Simulation summary

Within r²SCAN, MoVBa2O6 (space group No. 225) is found to have an average volume per atom of 12.9 Å³ per atom. Within HSE06, LiI (space group No. 204) is found to have an average volume per atom of 89.4 Å³ per atom. Experimentally, LiI (Fm-3m) has a volume of 27.00 Å³/atom (diffraction).